Computed values

As measured, Cs4Au6S5 (P31m) has a volume of 32.04 Å³/atom (diffraction). With r²SCAN, we obtain for trigonal Cs₄Au₆S₅ in P31m a mean atomic volume of 33 Å³/atom.

With GGA-PBEsol, we obtain for orthorhombic ordered W₅Ge₀.₅Si₂.₅ in Fmm2 a mean atomic volume of 14 Å³/atom.

Calculations on rhombohedral LaYCF in R3m with SevenNet-l3i5 (machine-learned potential) yield a mean atomic volume of 18 Å³/atom.

Calculations on trigonal In₂Al₂N₃Sb in P3m1 (0.5 GPa) with LDA yield a mean atomic volume of 16 Å³/atom.

Experimentally, BN (F-43m) at ambient pressure has a volume of 5.91 Å³/atom (diffraction). Calculations on cubic boron nitride (3 GPa) with PET-OMat-S (machine-learned potential) yield a mean atomic volume of 6 Å³/atom.

Calculations on CdSiBi2 in P3m1 with MACE-MPA-0 (machine-learned potential) yield a mean atomic volume of 36 Å³/atom.

In experiments on YZn5 (P6/mmm), the volume is 17.00 Å³/atom (diffraction). With GGA-PBEsol, we obtain for hexagonal YZn₅ in P6/mmm a mean atomic volume of 16 Å³/atom.

Measurements on ZrO2 (P21/c) find a volume of 11.73 Å³/atom (298 K, diffraction). Calculations on orthorhombic zirconium(IV) oxide in Pbcn with r²SCAN yield a mean atomic volume of 12 Å³/atom.

When BaBr2 (Pnma) is measured, the volume is 33.90 Å³/atom (diffraction). Calculations on orthorhombic barium dibromide in Pnma with PET-OMAD-S (machine-learned potential) yield a mean atomic volume of 33 Å³/atom.

Calculations on orthorhombic MnCo₂NiAl₄ in Pmmm (ordered Pmmm structure) with SevenNet-l3i5 (machine-learned potential) yield a mean atomic volume of 12 Å³/atom.

Calculations on orthorhombic Ga₇P₆As in Imm2 with GGA-PBE yield a mean atomic volume of 21 Å³/atom.

With GGA-PBE, we obtain for MgGeN2 in R3m (+1.5% biaxial strain in the (0001) plane) a mean atomic volume of 13 Å³/atom.

Calculations on Ga6N5P in P3m1 with GGA-PBEsol yield a mean atomic volume of 13 Å³/atom.

Calculations on orthorhombic ordered Si₀.₅Ge₀.₅ in Imm2 with GGA-PBE yield a mean atomic volume of 22 Å³/atom.

In the lab, unstrained Hf5Ga3 (P63/mcm) shows a volume of 19.48 Å³/atom (diffraction). With GGA-PBEsol, we obtain for Hf5Ga3 in P63/mcm (+2.4% biaxial strain in the (0001) plane) a mean atomic volume of 20 Å³/atom.

Calculations on Ta3NbO10 in Pm with GGA-PBEsol yield a mean atomic volume of 14 Å³/atom.

With r²SCAN, we obtain for trigonal Ga₂AlP₃ in P3m1 (+1% equibiaxial strain in (0001)) a mean atomic volume of 21 Å³/atom.

When Cu2ZnSnS4 (I-4) is measured, the volume is 20.02 Å³/atom (293 K, diffraction). With RPBE, we obtain for stannite copper zinc tin sulphide a mean atomic volume of 22 Å³/atom.

Calculations on tetragonal Sr₂RuSnO₆ in I4/m with SevenNet-l3i5 (machine-learned potential) (remark: not the ground state) yield a mean atomic volume of 13 Å³/atom.

Calculations on trigonal ordered Ta₀.₅Nb₀.₅N in P3m1 (5 GPa) with GGA-PBEsol yield a mean atomic volume of 13 Å³/atom.

Calculations on rhombohedral PbSiS₃ in R3c (uniaxial strain ε = +1% along [0001]) with WC yield a mean atomic volume of 27 Å³/atom.

As measured, MoN (P63mc) at ambient pressure has a volume of 10.01 Å³/atom (diffraction). Calculations on NiAs-type molybdenum mononitride in P6₃/mmc (7.5 GPa) with PET-OMat-S (machine-learned potential) yield a mean atomic volume of 10 Å³/atom.

With GGA-PBEsol, we obtain for Ge3Si3N8 in C2 (-1% biaxial strain in the (100) plane) a mean atomic volume of 10 Å³/atom.

Calculations on trigonal MnNiAsBr in P3m1 (12 GPa) with PET-OMat-S (machine-learned potential) yield a mean atomic volume of 15 Å³/atom.

With r²SCAN, we obtain for trigonal ScInAlN₃ in P3m1 (uniaxial strain ε = +0.75% along [112̄0]) a mean atomic volume of 11 Å³/atom.

With PET-OMat-S (machine-learned potential), we obtain for rhombohedral ordered In₀.₇₅Al₀.₂₅As in R3m a mean atomic volume of 28 Å³/atom.

Calculations on tetragonal stannic sulfide in P4₂/mnm with GGA-PBE yield a mean atomic volume of 25 Å³/atom.

Calculations on rhombohedral ordered Sc₀.₈Ga₀.₂N in R3m with GGA-PBEsol yield a mean atomic volume of 14 Å³/atom.

Calculations on orthorhombic Ge₂Si in Pmn2₁ (uniaxial strain ε = -1.5% along [001]) with MACE-MPA-0 (machine-learned potential) yield a mean atomic volume of 22 Å³/atom.

Calculations on tetragonal MgSnO₂ in P4mm with SevenNet-l3i5+D3(BJ) (machine-learned potential) yield a mean atomic volume of 17 Å³/atom.

Calculations on cubic ordered Ba₀.₅Sr₀.₅HfO₃ in Fm3̄m with LDA yield a mean atomic volume of 14 Å³/atom.

In the lab, TiO2 (P42/mnm) shows a volume of 10.39 Å³/atom (diffraction). With GFN1-xTB (tight binding), we obtain for orthorhombic titanium(IV) oxide in Pnma (remark: doubtful: it relaxed to a cell whose proportions differ from the given one's by over 8%) a mean atomic volume of 15 Å³/atom.